Calculated properties

crystal; space group; case; theory; remark; result; experimental value
Zr12Al5TlN6; P-62m; -; PET-OMat-S (machine-learned potential); -; "elastic constant C44 85.77 GPa; Poisson's ratio (Hill average) 0.255; longitudinal speed of sound in a polycrystal 6.031 km/s; transverse speed of sound in a polycrystal 3.460 km/s; elastic Debye temperature 446.7 K"; -
ordered Sc₂Se₁.₅Te₁.₅; R3̄m; (0001) plane strained biaxially by -0.75%; r²SCAN+D3(BJ); -; mean electron effective mass 0.56 electron masses; -
HfRu₂TiN₂; Pm; -; GGA-PBEsol; -; density of states within about 0.2 eV of the Fermi level 0.539 states/eV per atom; -
SrNiCoSn2; P4/nmm; -; r²SCAN; -; formation energy -0.23 eV per atom; -
AgCuCdSiTe₄; I4̄; -; r²SCAN; -; hole mass (harmonic mean over directions) 0.204 m_e; -
Kr; Fm-3m; at 1 GPa; rVV10; -; volume 37.4 Å³ per atom; -
YbPd2Pt; P4/mmm; -; LDA+SOC; -; volume 15.9 Å³ per atom; -
NiSnN₂; I4̄2d; -; vdW-DF-C09; -; formation energy 0.13 eV per atom; -
LaAu₆Si₂; P4/mmm; (001) plane strained biaxially by +1.6%; HSE06; -; volume 18.8 Å³ per atom; -
defect chalcopyrite MnGa₂Se₄; -; uniaxial [001] strain of +1%; LDA; -; largest spin moment on one atom 4.240 μB; unstrained MnGa2Se4 (I-4): ordered moment = 4.8 μB (for Mn, neutron powder diffraction at 4.2 and 3 K)
Cd3Dy; I4/mmm; -1.2% uniaxial strain along [110]; GGA-PBEsol; -; net magnetic moment 0.00 μB per atom; -
InAl₃BP₅; Cm; -; MACE-MPA-0 (machine-learned potential); -; lowest optical phonon at the zone centre (negative if imaginary) 75.59 cm⁻¹; -
Sc₂FeGe₄Sn₂; I4/mmm; -; MACE-MPA-0 (machine-learned potential); without LO-TO splitting; highest zone-center phonon frequency 214 cm⁻¹; -
KAgC₂N₂; R3̄m; uniaxial [11̄00] strain of -1%; r²SCAN; doubtful; mean electron effective mass 0.79 electron masses; -
brookite TiO₂; -; [001]–[010] shear strain: +3.38%; PET-OMAD-S (machine-learned potential); -; "energy relative to the unstrained cell 2.979 meV/atom; shear stress 2.702 GPa"; -
KMnVF₆; P312; (0001) plane strained biaxially by -2%; GGA-PBEsol; doubtful: the gap is so narrow that the bands may be crossed or inverted; calculated band gap 0.03 eV; -
V₃Mo₃Si₂; R32; [11̄00]–[0001] shear strain: +3.6%; r²SCAN; -; "mean distance to the nearest neighbour 2.438 Å; shortest distance from Si to its first shell of neighbours 2.596 Å; longest distance from Si to its first shell of neighbours 2.752 Å"; -
C₂₈H₁₀F₈Te₄; P2₁/c; -; r²SCAN+D3(BJ); -; mean electron effective mass 3.03 electron masses; -
Hf₃S₄SeTe; P3m1; (0001) plane strained biaxially by +1.6%, remaining dimensions unchanged; r²SCAN+D3(BJ); -; "density of states within about 0.2 eV of the Fermi level 0.191 states/eV per atom; energy relative to the unstrained cell 4.580 meV/atom; mean in-plane stress, positive in tension 2.163 GPa"; -
Zr₄GaSiC₂; P6̄m2; (101̄0) plane strained biaxially by +1.2%; r²SCAN; -; volume 16.9 Å³ per atom; -
In3Al2AsSb4; Imm2; -; HSE06; -; "onset of strong absorption (10 per μm) 1.885 eV; reflectance at 589 nm 38.56 %; refractive index at 589 nm 4.121; extinction coefficient at 589 nm 0.778; refractive index at 193 nm 0.940; extinction coefficient at 193 nm 2.360"; -
Cs₂NbCl₄I₂; I4/mmm; -; GGA-PBEsol; -; formation energy -1.53 eV per atom; -
ScPt6Bi; P4/mmm; -; SevenNet-l3i5 (machine-learned potential); -; "elastic constant C44 57.74 GPa; Poisson's ratio (Hill average) 0.387; longitudinal speed of sound in a polycrystal 3.749 km/s; transverse speed of sound in a polycrystal 1.610 km/s; elastic Debye temperature 209.9 K"; -
Nb₂O₅; Pmma; (001) plane strained biaxially by +2%, remaining dimensions unchanged; GGA-PBEsol; -; "hole mass (harmonic mean over directions) 1.822 m_e; energy relative to the unstrained cell 14.04 meV/atom; mean in-plane stress, positive in tension 9.154 GPa"; -
Ba₃Ag₂P₄; C2/m; -; HISS; -; volume 25.1 Å³ per atom; -
Cs₄RbKSb₂; P6̄m2; -; PET-MAD-S 1.6 (machine-learned potential); -; "shear modulus (Hill average) 7.45 GPa; Young's modulus (Hill average) 17.99 GPa; elastic constant C11 24.12 GPa; elastic constant C12 6.32 GPa; elastic constant C13 3.65 GPa; elastic constant C33 18.10 GPa"; -
MnPtNi₄; C2/m; -; r²SCAN; doubtful: it includes the strain energy of another functional's geometry; formation energy -0.19 eV per atom; -
InBiS₂; R3̄m; (0001) plane strained biaxially by +2.4%; r²SCAN; -; strain normal to the (0001) plane -0.732 %; -
MnFeCo2Pt6; P21/m; -; r²SCAN; not the ground state; volume 14.2 Å³ per atom; -
stannite Cu₂CdSnSe₄; I4̄2m; -; r²SCAN; -; volume 24.6 Å³ per atom; volume = 24.26 Å³/atom (diffraction)
A15 V₃Si; -; uniaxial [110] strain of +0.5%; r²SCAN; -; "density of states within about 0.2 eV of the Fermi level 1.426 states/eV per atom; energy relative to the unstrained cell -0.117 meV/atom; uniaxial stress, positive in tension 0.550 GPa"; -
ordered BCl₀.₅Br₂.₅; Pm; at 2 GPa; LDA; -; calculated band gap 3.32 eV; -